Computed values

* Al3 B1 N2 P2 (No. 115), neutral vacancy on the N sublattice, 64-atom cell, chemical potentials of the pure elements: HSE (remark: doubtful: it includes the strain energy of another functional's geometry) formation energy 5.23 eV
* Fe2 Ni4 Pt1 (No. 8): PET-OMat-S (machine-learned potential) polycrystalline shear modulus in the Voigt-Reuss-Hill approximation 83.18 GPa, E_VRH 210.0 GPa, νH 0.263, speed of sound (longitudinal, polycrystalline) 4.885 km s⁻¹, shear sound speed (polycrystalline) 2.772 km s⁻¹, Debye temperature from elastic constants 402.3 K
* β-tungsten, substitutional Sn impurity (14-fold site), 1/32 substitution: r²SCAN average DOS within approximately ±0.4 eV of the Fermi level 0.426 states/eV per atom
* La2 Rh4 Sc1 Si3 (No. 21), Ag replacing Rh (site 2 of 3), 1/12 substitution: HSE03 average DOS within approximately ±0.4 eV of the Fermi level 0.487 states/eV per atom
* layered perovskite strontium orthotitanate, Lu replacing Sr, 1/10 substitution: WC (remark: doubtful) total magnetization of the cell 0.111 μB, largest atomic spin magnetic moment 0.020 μB
* TiNiZnIn (F-43m), neutral Ni vacancy, 32-atom cell: r²SCAN average DOS within approximately ±0.4 eV of the Fermi level 0.516 states/eV per atom
* Au1 Nb1 Ti1 (No. 129), (100) face, slab thickness = 8.3 Å: rMS-RPBEl average DOS within approximately ±0.2 eV of the Fermi level 0.915 states/eV per atom
* In2GaTeSe2 (P3m1): PBEsol+D3 theoretical largest energy gap near the Fermi level 0.226 eV, theoretical energy gap between occupied and unoccupied states 0.226 eV
* Sr3InO (Pm-3m), Si substituting for In, 1 in 7: r²SCAN ΔE_sub 0.04 eV
* BaPdO3 (P63mc): HSE lattice constant a 5.736 angstrom, unit cell dimension c 5.309 angstrom, mass per unit volume 6.406 g/cc, average nearest-neighbor distance 2.138 angstrom, minimum interatomic distance 1.986 angstrom
* Al4 Co1 Ir1 Ni2 (No. 107), neutral Al-on-Ir antisite defect, 32-atom cell, chemical potentials of the pure elements: r²SCAN formation energy 2.32 eV
* Hf1 K2 O6 Te1 (No. 225): r²SCAN lattice constant a 8.007 angstrom
* Sr4SnP (P4/mmm), neutral Sn-on-P antisite, 24-atom cell, from the pure elements: GGA-PBEsol formation energy 1.04 eV
* Pd2Au2Ag3 (C2/m), (100) surface, 8.8 Å film: r²SCAN (remark: doubtful) work function 4.47 eV
* InGaAlP3 (Cc), (010) surface, 5.9 Å film: PET-OMat-S+D3(BJ) (machine-learned potential) γ_surf 1.06 J/m²
* Na5LaW4O16 (I41/a), Cd substituting for Na (6-fold site), 1 in 10: BEEF-vdW total magnetization of the cell 0.998 μB, largest atomic spin magnetic moment 0.300 μB
* As4 Ga7 P3 (No. 146), Te replacing As (site 2 of 2), 1/8 substitution: MACE-MPA-0 (machine-learned potential) ΔE_sub 0.16 eV
* antimony thiophosphate (SbPS₄) (No. 20), (110) face, slab thickness = 10.9 Å: HSE (remark: doubtful: the cells may differ in a second way, such as a distortion that only some of them made, so their differences needn't come from the stated change) electron affinity χ 3.79 eV
* hafnium disulfide (HfS₂), Se replacing S in a sheet, 1/24 substitution: PBE0@PBE theoretical largest energy gap near the Fermi level 2.869 eV, theoretical energy gap between occupied and unoccupied states 2.869 eV
* ramsdellite titanium dioxide: PET-OMat-S+D3(BJ) (machine-learned potential) mean atomic volume 11.2 Å^3/atom [measured: volume 11.43 Å³/atom (diffraction)]
* Ga1 Pt8 (No. 139), Ni replacing Pt (next to 2 Ga and 10 Pt), 1/24 substitution: r²SCAN (remark: doubtful) total magnetization of the cell 2.854 μB
* SrAuAs (P63/mmc), neutral Cu interstitial, 24-atom cell: GGA-PBEsol theoretical energy gap between occupied and unoccupied states 0.000 eV
* double perovskite Sc₂MnNiO₆, (010) face, slab thickness = 10.7 Å: HISS (remark: not the ground state) net magnetization 0.50 μ_B/atom
* As4 La2 Ni3 Pd1 (No. 115), neutral vacancy on the La sublattice, calculated in a cell of 30 atoms: r2SCAN+rVV10 average DOS within approximately ±0.4 eV of the Fermi level 0.551 states/eV per atom
* Ag3 F1 Se3 Te1 (No. 160): GGA-PBEsol lowest photon energy hν with α ≥ 10 μm⁻¹ 1.223 eV, optical reflectivity at a wavelength of 589 nm 27.62 %, 589 nm refractive index 2.789, absorption index k at 589 nm 1.028, 193 nm refractive index 2.121, absorption index k at 193 nm 1.560
* Ge1 Ni2 Si1 Sr2 (No. 99): r²SCAN mean atomic volume 24.0 Å^3/atom
* Mo1 Ta2 W1 (No. 99), (110) face, slab thickness = 6.8 Å: GGA-PBEsol work function 4.75 eV
* RhPd7 (Fm-3m), Pt substituting for Rh, 1 in 4: GGA-PBEsol lattice constant a 7.735 angstrom, doped-site bond distance d_avg, averaged over the 12 nearest neighbours 2.750 angstrom, relative variation of the volume per atom 0.310 %
* Co1 Ga4 Ru2 Sc1 (No. 166): GGA-PBEsol average DOS within approximately ±0.2 eV of the Fermi level 0.340 states/eV per atom, polycrystalline shear modulus in the Voigt-Reuss-Hill approximation 58.14 GPa, E_VRH 155.7 GPa, elastic stiffness constant C11 270.4 GPa, elastic stiffness constant C12 146.3 GPa, elastic stiffness constant C13 110.3 GPa
* SnPt3S2Se6 (Pm), sheet, 1 layer: rVV10 formation energy per atom -0.26 eV/atom
* Ni2ZrGe2 (I4/mmm): HSE (remark: doubtful: it includes the strain energy of another functional's geometry) formation energy per atom -0.63 eV/atom
* Ca1 Cd1 P2 Sr1 (No. 36): r2SCAN+rVV10 (remark: doubtful: it includes the strain energy of another functional's geometry) formation energy per atom -1.11 eV/atom